Computed values

Task: estimate the PBEsol result for MgCdZn₄O₆ (P3).
Answer: lattice constant a 5.724 Å, lattice constant c 5.284 Å, density 5.475 g/cm³ and mean distance to the nearest neighbour 1.983 Å

Q: What does r2SCAN give for CaAgGa₆ (P4/mmm) (at p = 5 GPa)?
A: The lattice constant a is 4.387 Å, the lattice constant c is 7.668 Å, the density is 6.370 g/cm³, the mean distance to the nearest neighbour is 2.600 Å and the mean distance from the Ag site to its 8 nearest neighbours is 2.585 Å.

Q: What does r2SCAN give for Ba₄SiGe₃ (Cm) (ε_[010] = +1.6%, uniaxial)?
A: The lattice constant a is 10.13 Å, the lattice constant b is 8.685 Å, the lattice constant c is 6.525 Å, the density is 4.993 g/cm³, the mean distance to the nearest neighbour is 3.028 Å and the shortest distance from Ge to its first shell of neighbours is 2.587 Å.

Task: estimate the r2SCAN result for Cr2B (I4/mcm).
Answer: lattice constant a 5.109 Å, lattice constant c 4.245 Å, density 6.883 g/cm³, mean distance to the nearest neighbour 2.161 Å, shortest distance from B to its first shell of neighbours 2.122 Å and longest distance from B to its first shell of neighbours 2.181 Å
As measured, it has a = 5.18, c = 4.31 Å (Fe2B type) and a density of 6.53 g/cm³ (CuAl2 type, theoretical (X-ray) density).

Task: estimate the r2SCAN result for Pb₇S₃Se₃Te (R3m) (biaxial ε∥ = +2%, (0001) plane).
Answer: lattice constant a 4.430 Å, lattice constant c 72.85 Å, density 7.691 g/cm³, mean distance to the nearest neighbour 3.069 Å, shortest distance from Te to its first shell of neighbours 3.236 Å and longest distance from Te to its first shell of neighbours 3.236 Å

Task: estimate the r2SCAN+D3(BJ) result for WTiSSe3 (C2/m).
Answer: lattice constant a 26.15 Å, lattice constant b 3.318 Å, lattice constant c 5.836 Å, density 6.722 g/cm³, mean distance to the nearest neighbour 2.485 Å and β of the conventional cell 102.3 °

Q: What does r2SCAN give for pyrochlore Lu₂V₂O₇ (Fd3̄m) (at p = 6 GPa)?
A: The lattice constant a is 9.833 Å, the density is 7.877 g/cm³, the mean distance to the nearest neighbour is 1.976 Å, the shortest distance from O to its first shell of neighbours is 1.918 Å, the longest distance from O to its first shell of neighbours is 2.129 Å and the change in volume is -2.572 %.
Measurements on Lu2V2O7 (Fd-3m) at ambient pressure find a = 9.937 Å (powder XRD).

Task: estimate the PBEsol result for AgNiIn₂ (P3m1).
Answer: lattice constant a 3.148 Å, lattice constant c 8.673 Å, density 8.840 g/cm³ and mean distance to the nearest neighbour 2.673 Å

Q: What does r2SCAN give for Ti₂InN MAX phase (biaxial ε∥ = +1.6%, (101̄0) plane)?
A: The lattice constant a is 3.064 Å, the lattice constant c is 14.26 Å, the density is 6.352 g/cm³, the mean distance to the nearest neighbour is 2.323 Å, the shortest distance from Ti to its first shell of neighbours is 2.093 Å and the longest distance from Ti to its first shell of neighbours is 2.117 Å.
Measurements on unstrained Ti2InN (P63/mmc) find a density of 6.54 g/cm³ (theoretical density from lattice parameters). Measurements on unstrained Ti2InN (hexagonal, P63/mmc) find a = 3.07, c = 13.97 Å.

Task: estimate the r2SCAN result for In₃Ga₂P₅ (P4/mmm).
Answer: lattice constant a 3.540 Å, lattice constant c 16.60 Å, density 5.100 g/cm³ and mean distance to the nearest neighbour 2.484 Å

Task: estimate the PBEsol result for Ti2Ag (Fmmm).
Answer: lattice constant a 4.090 Å, lattice constant b 4.099 Å, lattice constant c 11.88 Å, density 6.791 g/cm³ and mean distance to the nearest neighbour 2.807 Å

Q: What does r2SCAN+rVV10 give for NbTi₂SSe₅ (P3m1) (biaxial ε∥ = +1%, (0001) plane)?
A: The lattice constant a is 3.540 Å, the lattice constant c is 18.15 Å, the density is 5.188 g/cm³, the mean distance to the nearest neighbour is 2.546 Å, the shortest distance from Se to its first shell of neighbours is 2.548 Å and the longest distance from Se to its first shell of neighbours is 2.611 Å.

Task: estimate the r2SCAN result for Ag₄TeS₅ (I4/m).
Answer: lattice constant a 8.570 Å, lattice constant c 5.285 Å, density 6.154 g/cm³, mean distance to the nearest neighbour 2.618 Å, shortest distance from Ag to its first shell of neighbours 2.614 Å and longest distance from Ag to its first shell of neighbours 2.834 Å

Task: estimate the PBEsol result for Cu4Hf2Se5S (Pm).
Answer: lattice constant a 6.285 Å, lattice constant b 3.754 Å, lattice constant c 10.26 Å, density 7.123 g/cm³, mean distance to the nearest neighbour 2.387 Å and β of the conventional cell 91.24 °

Q: What does PBEsol give for InAl₃N₄ (Pm) (biaxial ε∥ = +1%, (001) plane)?
A: The lattice constant a is 5.246 Å, the lattice constant b is 3.231 Å, the lattice constant c is 5.551 Å, the density is 4.443 g/cm³, the mean distance to the nearest neighbour is 1.923 Å and the shortest distance from Al to its first shell of neighbours is 1.848 Å.

Q: What does r2SCAN+D3(BJ) give for C14H10 (P21) (at 4 GPa)?
A: The lattice constant a is 7.708 Å, the lattice constant b is 5.554 Å, the lattice constant c is 8.848 Å, the density is 1.569 g/cm³, the mean distance to the nearest neighbour is 1.133 Å and the shortest distance from H to its first shell of neighbours is 1.075 Å.
When C14H10 (P21) is measured, a = 8.472, b = 6.166, c = 9.467 Å (on the paper's own axes).

Q: What does r2SCAN give for Ca3YNP2 (Immm) (-0.75% uniaxial strain along [001])?
A: The lattice constant a is 4.569 Å, the lattice constant b is 4.603 Å, the lattice constant c is 14.76 Å, the density is 3.051 g/cm³, the mean distance to the nearest neighbour is 2.524 Å and the shortest distance from N to its first shell of neighbours is 2.285 Å.

Q: What does r2SCAN give for Nb₄MoSi₃C₈ (P3m1)?
A: The lattice constant a is 3.222 Å, the lattice constant c is 22.41 Å, the density is 5.340 g/cm³, the mean distance to the nearest neighbour is 1.981 Å, the shortest distance from Si to its first shell of neighbours is 1.913 Å and the longest distance from Si to its first shell of neighbours is 1.946 Å.

Task: estimate the r2SCAN result for Ca₂IrNi₃P₄ (P4̄m2).
Answer: lattice constant a 3.968 Å, lattice constant c 9.335 Å, density 6.465 g/cm³, mean distance to the nearest neighbour 2.433 Å, shortest distance from P to its first shell of neighbours 2.265 Å and longest distance from P to its first shell of neighbours 2.374 Å

Task: estimate the r2SCAN result for TiSb₃P (Pm) (ε_[010] = +3%, uniaxial).
Answer: lattice constant a 6.041 Å, lattice constant b 3.365 Å, lattice constant c 6.521 Å, density 6.086 g/cm³, mean distance to the nearest neighbour 2.656 Å and shortest distance from P to its first shell of neighbours 2.463 Å

Q: What does r2SCAN give for PdSn₃ (Cmce) (biaxial ε∥ = +1%, (100) plane)?
A: The lattice constant a is 17.18 Å, the lattice constant b is 6.574 Å, the lattice constant c is 6.598 Å, the density is 8.245 g/cm³, the mean distance to the nearest neighbour is 2.831 Å and the shortest distance from Pd to its first shell of neighbours is 2.816 Å.
In experiments on PdSn3 (Cmce), a = 17.2, b = 6.47, c = 6.5 Å (diffraction, on the paper's own axes).

Q: What does PBEsol give for Hf3Si3N8 (R3)?
A: The lattice constant a is 9.153 Å, the lattice constant c is 6.682 Å, the density is 7.519 g/cm³, the mean distance to the nearest neighbour is 1.805 Å, the shortest distance from N to its first shell of neighbours is 1.709 Å and the longest distance from N to its first shell of neighbours is 1.970 Å.

Task: estimate the PBEsol result for Ni₃Cd (I4/mmm) (NSP calculation).
Answer: lattice constant a 3.669 Å, lattice constant c 14.68 Å, density 9.696 g/cm³ and mean distance to the nearest neighbour 2.590 Å

Q: What does HSE06+D3 give for C5N4 (R3c)?
A: The lattice constant a is 8.986 Å, the lattice constant c is 11.59 Å, the density is 1.427 g/cm³, the mean distance to the nearest neighbour is 1.185 Å, the shortest distance from N to its first shell of neighbours is 1.147 Å and the longest distance from N to its first shell of neighbours is 1.148 Å.
In the lab, it shows a = 9.062, c = 11.625 Å.